Crystal	Symmetry	Theory	Volume [Å³ per atom]	experimental value
RbKSiF6	F-43m, #216	DFT (r2SCAN)	15.5	-
LiTl2AlF6	Fm-3m, #225	r2SCAN+rVV10	13.2	-
Yb3SiO	Pnma, #62	r2SCAN+rVV10	19.7	volume 21.21 Å³/atom (diffraction)
hafnium silicon selenide	P4/nmm, #129	r2SCAN+rVV10	18.1	volume 18.27 Å³/atom (diffraction)
LiCuBr2	I41/amd, #141	r2SCAN+rVV10	19.4	-
Si3As2	C2/m, #12	DFT (r2SCAN)	22.7	-
Y2CdSe4	P2/c	r2SCAN+rVV10	28.0	-
Pd2ZrSn	Fm-3m, #225	DFT (r2SCAN)	17.9	-
LiLa2Ru	Fm-3m	r2SCAN+rVV10	23.7	-
Au3VTe4	P-43m, #215	r2SCAN+rVV10	29.5	-
scheelite-type thallium pertechnetate	-	r2SCAN+rVV10	17.2	-
BaLu2Se4	Pnma, #62	r2SCAN+rVV10	27.4	volume 27.54 Å³/atom (293 K, diffraction)